First-principles data

* wakefieldite (yttrium vanadate), uniaxially strained by +1% along [001]: r2SCAN lowest q = 0 optical phonon frequency ν_opt (minus sign if imaginary) 95.14 cm⁻¹, average κL at 300 K 8.042 W/(m K), basal-plane (⊥ c) lattice thermal conductivity at T = 300 K 7.119 W/(m K), lattice contribution to the c-axis thermal conductivity at 300 K 9.889 W/(m K), average κL at 300 K (isotopically pure) 8.052 W/(m K) [measured: YVO4 (I41/amd): thermal conductivity = 7 W/(m K) (single crystal, along a, undoped, approximate literature average); unstrained YVO4 (I41/amd): thermal conductivity = 8.9 W/(m K) (in the basal plane, 295 K, quasi-one-dimensional flash method), thermal conductivity = 12.1 W/(m K) (along c, 295 K, quasi-one-dimensional flash method)]
* CaMg3Bi2N6 (P1): LDA (remark: doubtful) direction-averaged hole mass mh (harmonic mean) 2.630 m₀
* gallium mononitride (GaN), under biaxial strain of +1% in the (101̄0) plane: GAM (remark: without LO-TO splitting) highest Γ-point phonon frequency 625 cm⁻¹ [measured: unstrained GaN (P63mc): highest zone-centre phonon = 692 cm⁻¹ (300 K, inelastic x-ray scattering)]
* MgKRbGeO₄ (I4̄, No. 82): PBEsol second-order elastic constant C33 55.08 GPa, second-order elastic constant C44 22.40 GPa, highest Γ-point phonon frequency of the simulation cell 772.5 cm⁻¹, K₂MgGeO₄–Rb₂MgGeO₄ mixing energy (I4̄ endmembers as reference) 10.28 meV atom⁻¹, VRH Poisson's ratio 0.340, polycrystalline P-wave velocity 4.803 km/s
* ordered Sn₀.₅Ge₁.₅C (P3m1, No. 156): r2SCAN cell length a 3.610 Å, lattice parameter c 9.030 Å, mass density 5.877 g cm⁻³, average nearest-neighbor distance ⟨dNN⟩ 2.050 Å, shortest Sn nearest-neighbour distance 2.215 Å, maximum first-shell bond length around tin 2.215 Å
* SbRh₃ (Pm3̄m, No. 221), at the lattice parameters of VRh₃: vdW-DF3-opt2 average DOS within approximately ±0.2 eV of the Fermi level 0.513 states/eV per atom, average Fermi velocity 3.688 10⁵ m/s
* Ta-Ir compound TaIr (Cmcm, No. 63): PET-OMat-S (machine-learned potential) ΔHf -0.6 eV per atom
* Ta-W-Nb compound Ta₂WNb₃ (Amm2, No. 38): HSE06 (remark: doubtful: it includes the strain energy of another functional's geometry) ΔHf 0.0 eV per atom
* ditantalum pentoxide (Ta₂O₅) (Cmmm, No. 65), +3.6% shear deformation between [100] and [010]: HSE06+BSE E_opt (first bright exciton) 4.018 eV, real part of the complex refractive index at 589 nm with excitonic effects 2.329 [measured: unstrained Ta2O5 (phase not stated): refractive index = 2.28 (at 400 nm)]
* BaCa4Cd (P4/mmm), -1.5% biaxial strain in the (001) plane: PET-OMAD-S (machine-learned potential) average volume per atom 38 Å³ per atom
* Mg-Zr-Ir-Al compound MgZrIrAl (F4̄3m, No. 216): PBEsol on HSE06 bands + spin-orbit coupling directionally averaged electron mobility at 300 K 28.99 cm2/V·s, μh (300 K, directional average) 76.27 cm2/V·s
* cesium gold lead telluride (CsAuPbTe₂) (Cmme, No. 67): PBEsol (remark: doubtful: the gap is so narrow that the bands may be inverted) direction-averaged hole mass mh (harmonic mean) 0.528 m₀
* La6MoO12 (R-3): PBEsol (remark: without LO-TO splitting) highest Γ-point phonon frequency 710 cm⁻¹
* ordered MnAs₁.₅P₂.₅ (P1, No. 1): PBEsol ΔHf -0.3 eV per atom
* Y₂Si₂CN₆ (Immm, No. 71): r2SCAN (remark: doubtful) electron effective mass m* 0.99 m₀
* Li₂KSbSe₃S (Cm, No. 8): PBEsol computed direct gap Eg,dir 1.256 eV